With PBEsol, we obtain for NbRuPtCu (P4mm) an elastic constant C13 of 165.2 GPa, an elastic constant C33 of 431.4 GPa, an elastic constant C44 of 88.49 GPa, a Drude plasma energy (mean over directions) of 3.015 eV, a Drude plasma energy (in the basal plane) of 2.890 eV and a Drude plasma energy (along c) of 3.251 eV. Calculations on rhombohedral LiNCO (R3m, rhombohedral) with r2SCAN (remark: doubtful) yield a hole mass (harmonic mean over directions) of 1.999 m_e. Calculations on Nb2InC MAX phase with r2SCAN yield a volume of 15.8 Å³ per atom. Calculations on defect chalcopyrite HgGa2S4 (I-4) with WC yield a mean electron mass of 0.19 electron masses. With PBEsol, we obtain for tetragonal B2AsSb (P-4m2, tetragonal) a calculated band gap of 0.74 eV. As measured, TaB2 (P6/mmm) has a volume of 8.90 Å³/atom (diffraction). With rev-vdW-DF2, we obtain for AlB2-type TaB2 a volume of 9.1 Å³ per atom. Calculations on MAX-phase Nb2GaC with PBEsol yield an energy of formation of -0.62 eV per atom. With r2SCAN, we obtain for cubic intermetallic Mo3Ag (Pm-3n, cubic) a volume of 15.8 Å³ per atom. Calculations on cubic SrCl2 (+1% biaxial strain parallel to (001)) with PBEsol (remark: without LO-TO splitting) yield a top optical phonon of 184 cm⁻¹. With r2SCAN, we obtain for cubic NaSbF6 (Fm-3m, cubic) (at a pressure of 1.5 GPa) a mean electron mass of 0.87 electron masses. With PBEsol, we obtain for fcc Pt (remark: doubtful) a density of states within about 0.4 eV of the Fermi level of 1.499 states/eV per atom. Calculations on antiperovskite Sc3AlC (Pm-3m) with PBEsol (remark: doubtful) yield a density of states within about 0.2 eV of the Fermi level of 0.217 states/eV per atom. With PBEsol, we obtain for O3-NaCoO2 (R-3m) a shear modulus (Hill average) of 93.25 GPa, a Young's modulus (Hill average) of 232.3 GPa, an elastic constant C11 of 334.7 GPa, an elastic constant C12 of 94.36 GPa, an elastic constant C13 of 77.91 GPa and an elastic constant C33 of 227.8 GPa. In experiments on unstrained ZnS (zincblende, F-43m), the band gap is 3.66 eV (300 K, direct). With r2SCAN, we obtain for zincblende ZnS (+0.8% biaxial strain parallel to (001)) a calculated band gap of 2.64 eV. Measurements on InN (F-43m) find a highest zone-centre phonon of 457 cm⁻¹ (film, Raman scattering). With PBEsol, we obtain for w-InN (at a pressure of 6 GPa) (remark: without LO-TO splitting) a top optical phonon of 592 cm⁻¹. Calculations on Mg4Rh3Au (Im-3m) with PBEsol yield a density of 8.284 g/cm³, a mean distance to the nearest neighbour of 2.697 Å, a lattice constant a of 6.229 Å, a mean distance from Rh to its 8 nearest neighbours of 2.697 Å and a mean distance from Au to its 8 nearest neighbours of 2.697 Å. With PBEsol+SOC, we obtain for trigonal ordered Ge0.25Si0.75 (P3m1, trigonal) (uniaxially strained by -0.5% along [0001]) (remark: doubtful: the gap is so narrow that the bands may be inverted) a mean electron mass of 0.27 electron masses. With rigid-ion Morse (force field), we obtain for cubic ordered Mg0.75Zn0.25O (Pm-3m, cubic) (-2% biaxial strain parallel to (001)) a volume of 9.2 Å³ per atom. With PBEsol, we obtain for tetragonal LiPGeO4 (I-4, tetragonal) a density of 3.072 g/cm³, a mean distance to the nearest neighbour of 1.711 Å, a lattice constant a of 5.080 Å, a lattice constant c of 7.310 Å and a mean distance from the P site to its 4 nearest neighbours of 1.555 Å. In experiments on LiPb (Pm-3m), the formation enthalpy is -61.2 kJ/mol, or -0.317 eV/atom (β-brass type, 298 K). With LDA, we obtain for beta-LiPb (Pm-3m) an energy of formation of -0.33 eV per atom. Calculations on tetragonal intermetallic SrAl4 (I4/mmm, tetragonal) with PBEsol (remark: without LO-TO splitting) yield a top optical phonon of 374 cm⁻¹. Calculations on cubic intermetallic NbW (Pm-3m, cubic) with PET-OMAD-S (machine-learned potential) yield a bulk modulus of 216 GPa. In experiments on unstrained InP (F-43m), the volume is 25.03 Å³/atom (diffraction). Calculations on zinc-blende InP (F-43m) (+1.2% uniaxial strain along [111]) with Vashishta (force field) yield a volume of 25.4 Å³ per atom. With PBEsol, we obtain for B2 CoAl (Pm-3m, cubic) (at a pressure of 5 GPa) an electron-phonon coupling constant λ of 0.061 and an electrons' mean free path at 300 K of 68.26 nm.